Computed values

| Compound | Space group | Case | Theory | Remark | Result | experiment |
|---|---|---|---|---|---|---|
| indium sulfide InS | R3̄m | [112̄0]–[0001] shear strain: +3% | HSE06+D3 | - | theoretical minimum direct band gap 1.748 eV; strain energy 0.422 meV/atom; shearing stress 0.174 GPa | unstrained InS (orthorhombic, Pnnm): smallest direct gap 2.58 eV (single crystal, 10 K, optical absorption) |
| zirconium sulfide ZrS₂ | P6₃mc | - | rVV10 | - | theoretical minimum direct band gap 1.442 eV | - |
| cesium sodium osmium oxide CsNaOsO₄ | I4̄ | -1% (100) biaxial strain | GLLB-SC | - | theoretical minimum direct band gap 2.408 eV | - |
| CaLaPTe | R3m | at the lattice parameters of CaLaAsTe | Hartree-Fock | - | theoretical minimum direct band gap 7.623 eV | - |
| ordered BiSI₀.₇₅Cl₀.₂₅ | Cm | - | HSE06+D3(BJ) | - | theoretical minimum direct band gap 2.377 eV | - |
| Ga₂SeTe₂ | Cc | -1.5% biaxial (010) strain at constant perpendicular cell length | DFT (PBEsol) | - | theoretical minimum direct band gap 0.821 eV | unstrained Ga2SeTe2 (defect zincblende, vacancies without long-range order, F-43m): band gap 1.27 eV (optical transmission and reflectance) |
| WTe2 | R3m | - | DFT (r2SCAN) | - | theoretical minimum direct band gap 1.175 eV | - |
| ordered AlP₀.₅Sb₀.₅ | R3m | under 2 GPa | B1WC | - | theoretical minimum direct band gap 1.419 eV | - |
| CsK₂Au₃Bi₂ intermetallic | R3̄m | - | hybrid DFT (HSE06) | - | theoretical minimum direct band gap 1.432 eV | - |
| indium gallium arsenide InGa₆As₇ | I4̄m2 | - | GW (G0W0@r2SCAN) | - | theoretical minimum direct band gap 1.246 eV | - |
| CuIn3Sb2Te2 | P-4m2 | -3% uniaxial strain along [100] | HISS | - | theoretical minimum direct band gap 0.817 eV; strain energy 6.394 meV/atom; tension-positive uniaxial stress -2.130 GPa | - |
| orthorhombic SiSe₂ | - | - | HSE06+D3(BJ) | - | theoretical minimum direct band gap 2.930 eV | - |
| MgHfIrAl intermetallic | F4̄3m | - | DFT-LDA | - | theoretical minimum direct band gap 1.295 eV | - |
| MgLuNS | P4/mmm | - | r2SCANh | - | theoretical minimum direct band gap 2.024 eV | - |
| Fr2TlInCl6 | Fm-3m | - | RS-DDH | - | theoretical minimum direct band gap 5.255 eV | - |
| Sn3GeS2Se6 | P3m1 | -0.8% biaxial strain in the (0001) plane | HSE06+D3(BJ) | - | theoretical minimum direct band gap 1.141 eV; strain energy 1.493 meV/atom; average in-plane normal stress (+ tensile, − compressive) -1.272 GPa | - |
| Sr2Sb2O7 | Imma | - | DD-RSH-CAM | - | theoretical minimum direct band gap 5.515 eV | - |
| Ag2ZnSiTe4 | I-42m | - | r2SCAN+D3(BJ)-ATM | - | theoretical minimum direct band gap 0.517 eV | - |
| yttrium indium gallium nitride YInGa₂N₄ | I4̄ | - | DD-RSH-CAM | - | theoretical minimum direct band gap 2.884 eV | - |
| Th₂P₂Se | P3̄m1 | - | hybrid DFT (HSE06) | - | theoretical minimum direct band gap 0.953 eV | - |
| BiTeI | C2/m | - | HSE06+D3(BJ) | - | theoretical minimum direct band gap 1.522 eV | BiTeI (P-3m1): band gap 0.38 eV |
| ordered BeS₀.₅Se₀.₅ | I4̄2d | under 16 GPa | DFT (r2SCAN) | - | theoretical minimum direct band gap 2.940 eV | - |
| Tl2PdHgBr6 | C2/m | - | hybrid DFT (HSE06) | - | theoretical minimum direct band gap 2.548 eV | - |
| strontium indium selenide SrIn₂Se₄ | I422 | - | DFT (r2SCAN) | - | theoretical minimum direct band gap 2.364 eV | - |
| B₃N₂As | I4̄m2 | under 7.5 GPa | hybrid DFT (HSE06) | - | theoretical minimum direct band gap 1.933 eV | - |
| BeCu₂SiS₄ | I4̄2m | +1% (100) biaxial strain | HSE03 | - | theoretical minimum direct band gap 2.589 eV | - |
| hafnium vanadium oxide HfV₂O₄ | I4₁/amd | - | HISS | - | theoretical minimum direct band gap 4.652 eV; max. atomic spin moment ms 2.331 Bohr magnetons | - |
| CdMg₅S₅Se | P3m1 | - | HSEsol | - | theoretical minimum direct band gap 3.220 eV; hole eff. mass (directional harmonic avg.) 0.678 m0 | - |
| BaAu₂SiSe₂Te₂ | C2 | - | HSE12s | - | theoretical minimum direct band gap 1.521 eV; hole eff. mass (directional harmonic avg.) 0.482 m0; VRH shear modulus G 8.79 GPa; VRH-averaged elastic modulus E 23.39 GPa; Voigt-Reuss-Hill Poisson ratio ν_VRH 0.330; polycrystalline P-wave velocity 2.311 km s⁻¹ | - |
| Cu2HgSnSe3Te | Cm | -0.5% biaxial strain in the (010) plane | HISS+SOC | doubtful | theoretical minimum direct band gap 0.490 eV | - |
| potassium sodium indium iodide K₂NaInI₄ | P2/m | uniaxial [010] strain of -0.75% | HISS+SOC | - | theoretical minimum direct band gap 3.681 eV | - |
| Na₂HgSiS₄ | I4̄2m | uniaxial ε_[110] = -4.5%, ε⊥ = 0 | HISS | - | theoretical minimum direct band gap 3.429 eV; strain energy 13.44 meV/atom; tension-positive uniaxial stress -4.076 GPa | - |